Formula	Space group	Case	Theory	Remark	Result	observed
WCo2Ni	P4/mmm, No. 123	-	r²SCAN+rVV10	doubtful: the average over energy may be far from the value at the Fermi level itself, and can even change the other way	density of states N(E) averaged over approximately E_F ± 0.2 eV 0.485 states/eV per atom	-
AgAlSiS4	I-4	-	r²SCAN+rVV10	-	E_f -0.9 eV atom⁻¹	-
MgCdS2	R3m	+1% uniaxial strain along [0001]	r²SCAN	-	mean transverse strain ε_trans -0.296 %	-
V6Mo	R-3, No. 148	+3% equibiaxial strain in (0001), other strain components zero	MACE-MPA-0 (machine-learned potential)	without LO-TO splitting	highest-frequency Γ mode without LO–TO splitting 212 cm⁻¹	-
YInS2	R-3m, No. 166	-	PET-OMAD-S (machine-learned potential)	without LO-TO splitting	highest-frequency Γ mode without LO–TO splitting 261 cm⁻¹	-
Pd3Pt5B4	Cm	-	LDA	doubtful: it includes the strain energy of another functional's geometry	E_f -0.3 eV atom⁻¹	-
3R-MoTe2	-	(0001) biaxial strain, ε = +3%	GW (G0W0@r²SCAN)	-	calculated minimum vertical band gap 1.151 eV	MoTe2 (P63/mmc): smallest direct gap = 1.06 eV (roughly, as the A exciton's energy, at an unstated temperature, by spectroscopic ellipsometry, on exfoliated multilayer flakes)
CaZn3Te4	P-4m2, No. 115	-	r²SCAN	-	m_e* 0.15 m₀	-
AgCuGa2O4	P-6m2, No. 187	pressurized to 3 GPa	r²SCAN-L	-	atomic volume 11 A^3/atom	-
zinc blende BeS	-	+2% axial strain in the [110] direction	PET-OMat-S+D3(BJ) (machine-learned potential)	-	directionally averaged lattice thermal conductivity κ_L at 300 K 198.5 W m⁻¹ K⁻¹; average lattice thermal conductivity of the isotopically pure crystal at 300 K 218.2 W m⁻¹ K⁻¹	-
LiH3O2	C2/m, No. 12	-	HSE06+D3	-	calculated band gap 6.9 eV	-
Mg3Te2S	Cm, No. 8	-	r²SCAN+D3(BJ)	doubtful	direction-averaged hole mass m_h (harmonic mean) 0.619 m₀	-
Lu6In3PN2	C2/m, No. 12	-	PBEsol	-	E_f -1.1 eV atom⁻¹	-
GeBiSe3	P-31m, No. 162	-	MACE-MPA-0+D3(BJ) (machine-learned potential)	-	bulk modulus B 30 GPa	-
SrCu2Se2	I4/mmm, No. 139	-	r²SCAN	-	calculated minimum vertical band gap 1.303 eV	-
CaAgIn5	P4/mmm	-	PET-OMat-S (machine-learned potential)	-	atomic volume 26 A^3/atom	-
Co2HfSi2	I4/mmm, No. 139	(100) biaxial strain, ε = -1.5%	r²SCAN	-	atomic volume 13 A^3/atom	-
Zn4SeTe3	P3m1	-	PET-OMat-S (machine-learned potential)	without LO-TO splitting	highest-frequency Γ mode without LO–TO splitting 207 cm⁻¹	-
MoCoSi	P-62m, No. 189	-	r²SCAN	-	density ρ 8.149 g cm⁻³; avg. NN distance r_NN 2.365 Å; unit-cell edge length a 6.000 Å; c-axis lattice parameter 3.587 Å; mean Mo-site bond distance (CN = 15) 2.789 Å	-
Ba3SrTa2O9	P63/m	-	r²SCAN+D3(BJ)	-	total (electronic + ionic) dielectric constant 20	-
LaZnGe	P4/nmm, No. 129	-	PET-OMAD-S (machine-learned potential)	-	elastic modulus C44 24.65 GPa; Poisson's ratio ν_H in the Hill approximation 0.293; polycrystalline longitudinal sound velocity 3.899 km/s; transverse wave speed c_T in a polycrystalline solid 2.111 km/s; θ_D^el 247.8 K	-
PbHg3SeTe3	R3m, No. 160	-	r²SCAN	-	atomic volume 37 A^3/atom	-
Ga2AlBN4	P-42m, No. 111	(001) biaxial strain, ε = +1.5%	SOGGA	-	calculated minimum vertical band gap 2.828 eV	-
Y3PtAl3Sn2	P-62m, No. 189	fixed Y3CoAl3Sn2 cell	PBEsol	-	density of states N(E) averaged over approximately E_F ± 0.2 eV 0.482 states/eV per atom	-